{"formula": "InGa3TeSeS2", "sg": "Cm", "xc": "PET-OMat-S+D3(BJ) (machine-learned potential)", "volume [Å³ per atom]": 25.9}
{"formula": "Cs3 Rb1 S2", "sg": "P-4m2", "case": "P = 0.5 GPa", "xc": "PBE0", "volume [Å³ per atom]": 42.6}
{"formula": "Ag2 Pb1 S1 Si1 Te3", "sg": "Cm", "xc": "BEEF-vdW", "volume [Å³ per atom]": 31.2}
{"formula": "SrCa3Ag8", "sg": "Cm", "xc": "DFT (LDA)", "volume [Å³ per atom]": 21.9}
{"formula": "Cs2PbZn2Se3S", "sg": "Cm", "xc": "r2SCAN+rVV10", "volume [Å³ per atom]": 29.3}
{"formula": "La3TaO7", "sg": "C2221", "xc": "SevenNet-l3i5 (machine-learned potential)", "volume [Å³ per atom]": 15.5}
{"formula": "Ga1 S1 Se1 Tl1", "sg": "C2/m", "case": "ε_[100] = +3%, uniaxial", "xc": "SCAN+rVV10", "volume [Å³ per atom]": 24.6}
{"formula": "La2 O4 Se1 Te1 Y2", "sg": "Amm2", "case": "biaxially strained by -1% in the (001) plane", "xc": "MACE-MPA-0+D3(BJ) (machine-learned potential)", "volume [Å³ per atom]": 19.2}
{"formula": "Ba2CaS3", "sg": "P-3m1", "xc": "SevenNet-l3i5 (machine-learned potential)", "volume [Å³ per atom]": 30.0}
{"formula": "L10 TiAl", "xc": "DFT-PBEsol", "volume [Å³ per atom]": 15.8}
{"formula": "Pb3O4", "sg": "Pbam", "xc": "PET-OMat-S (machine-learned potential)", "volume [Å³ per atom]": 17.8, "expt.": "Pb3O4 (P42/mbc): volume 18.20 Å³/atom (293 K, diffraction)"}
{"formula": "rock-salt SnSe", "sg": "Fm-3m", "case": "+2.4% uniaxial strain along [110]", "xc": "PET-OMAD-S (machine-learned potential)", "volume [Å³ per atom]": 26.4, "expt.": "unstrained SnSe (Fm-3m): volume 27.27 Å³/atom (diffraction)"}